We ran rev-vdW-DF2 on 2H-CrS2 and found that its volume per atom is 16 Å3/atom.
When Sr2La2LiCuS2Te4 (C2/m, no. 12) ((2+2) SL) is calculated with DFT-PBEsol, the volume per atom is 28 Å3/atom.
When Hf4Cr2ZnCd (Pmmm, no. 47) ((1+1) SL) is calculated with hybrid DFT (HSE06), the volume per atom is 18 Å3/atom.
We ran r²SCAN+D3(BJ)+SOC on TaSi2 (Fddd, no. 70) and found that its volume per atom is 14 Å3/atom. Measurements on TaSi2 (P6422) find a volume of 14.47 Å³/atom (diffraction).
When HfNbPt2Si2 (Pmn21, no. 31) is calculated with DFT-PBEsol, the volume per atom is 15 Å3/atom.
When AuCu2 (Cmcm, no. 63) is calculated with DFT (r2SCAN), the volume per atom is 14 Å3/atom.
When Ag2SnAsP (P2/m, no. 10) ((1+1) SL) is calculated with SevenNet-0 (machine-learned potential), the volume per atom is 22 Å3/atom.
We ran HSE12s on FrZnAs (P-6m2, no. 187) and found that its volume per atom is 32 Å3/atom.
When Pd2NiPtSi2 (Pmm2, no. 25) ((3+3) SL) is calculated with MACE-MPA-0 (machine-learned potential), the volume per atom is 14 Å3/atom.
When Fe2Pt2NiAuCu2 (P-4m2, no. 115) ((2+2) SL) is calculated with DFT (r2SCAN), the volume per atom is 13 Å3/atom.
When Y2Co3RuGe4 (P-4m2, no. 115) is calculated with PET-OMat-S (machine-learned potential), the volume per atom is 16 Å3/atom.
We ran DFT-PBEsol on Sc2TeSe (R3m) and found that its volume per atom is 22 Å3/atom.